Computed values

We ran r2SCAN on NbO₂F in No. 152 and found that its magnetic moment is 0.00 Bohr magnetons per atom.
We ran PBE on ThRhAs in Pnma and found that its calculated density is 10.80 g/cm³, its ΔE vs. competing phases is -116 meV/atom, its cohesion energy is 6.17 eV/atom and its total density of states (TDOS) at E_F is 0.21 per eV per atom.
We ran r2SCAN on NaLiMnO2 in P3m1 and found that its largest atomic magnetic moment is 3.85 μB, its magnetic polarization J is 0.00 T and its ferromagnetic stabilization energy relative to the lowest competing magnetic order is -164 meV per magnetic atom.
When NaSbO2 in C2/c is calculated with r2SCANh, the atomic volume is 15.4 Å^3/atom.
We ran an optimally tuned hybrid on MgAlSiN3 in P21 and found that its calculated electronic band gap is 6.42 eV.
Experimentally, IrF3 (R-3c) has a volume of 12.13 Å³/atom (diffraction). When IrF₃ in No. 167 is calculated with r2SCAN+rVV10, the atomic volume is 11.8 Å^3/atom.
When Mg₃BeSe₄ in No. 215 is calculated with r2SCAN+rVV10, the atomic volume is 23.6 Å^3/atom.
When Li₂VO₃Cl in No. 11 is calculated with r2SCAN+rVV10, the bulk modulus B is 40 GPa.
When Na₅LuO₄ in No. 5 is calculated with r2SCAN, the formation enthalpy is -1.96 eV/atom.
We ran r2SCAN on KRh₂ZnP in No. 129 and found that its formation enthalpy is -0.63 eV/atom.
We ran HSE06 on OH₂BrCl₃ in No. 8 and found that its calculated electronic band gap is 3.36 eV.
When BaFe2O4 (Cmc21) is measured, the ordered moment is 4.58 μB (for Fe). We ran r2SCAN+U+rVV10 on BaFe2O4 in Ama2 and found that its largest atomic magnetic moment is 3.65 μB, its magnetic polarization J is 0.00 T and its ferromagnetic stabilization energy relative to the lowest competing magnetic order is -321 meV per magnetic atom.
When ZnCo2S4 in C2/m is calculated with r2SCAN, the calculated density is 4.71 g/cm³, the ΔE vs. competing phases is 157 meV/atom and the cohesion energy is 3.72 eV/atom.
We ran r2SCAN+U on O3-NaTiO₂ and found that its magnetic moment is 0.00 Bohr magnetons per atom.
Experimentally, BaAg2GeS4 (I-42m) has a band gap of 2.12 eV (tetragonal). When BaAg2GeS4 in I-42m is calculated with an optimally tuned hybrid with spin-orbit coupling, the calculated electronic band gap is 2.09 eV.
We ran r2SCAN+rVV10 on MoTcBr₇ in No. 8 and found that its magnetic moment is 0.00 Bohr magnetons per atom.
We ran r2SCAN+rVV10 on Cs₂SrI₄ in No. 139 and found that its atomic volume is 54.3 Å^3/atom.
We ran PBEsol+DMFT at 600 K on MgMnVSe₃ in No. 156 (double counting: following, kelvin: 600) and found that its magnetic-ion contribution to the states at the poorer edge of that gap is 53 %.
We ran r2SCAN0 on SrF₂ in No. 189 and found that its calculated electronic band gap is 10.37 eV.
We ran r2SCAN on CuPt₁₁O₁₆ in No. 121 and found that its calculated electronic band gap is 0.00 eV.
We ran r2SCAN+U on CrGeSbO₆ in No. 102 and found that its calculated density is 6.15 g/cm³ and its ΔE vs. competing phases is -1 meV/atom.
We ran HSE06 on HfTeS in No. 8 and found that its calculated electronic band gap is 0.77 eV.
We ran r2SCAN on TiBeC in No. 187 and found that its atomic volume is 8.6 Å^3/atom.
When half-Heusler ZrNiSn is calculated with r2SCAN, the magnetic moment is 0.00 Bohr magnetons per atom.